DFT results

Calculations on rhombohedral elemental bismuth with PBEsol yield a cell volume per atom of 34.4 Å3/atom. Measurements on it find a volume of 35.39 Å³/atom (diffraction). With r2SCAN+rVV10, we obtain for GaAl2B3N6 (No. 156) (P = 6 GPa) a cell volume per atom of 7.9 Å3/atom.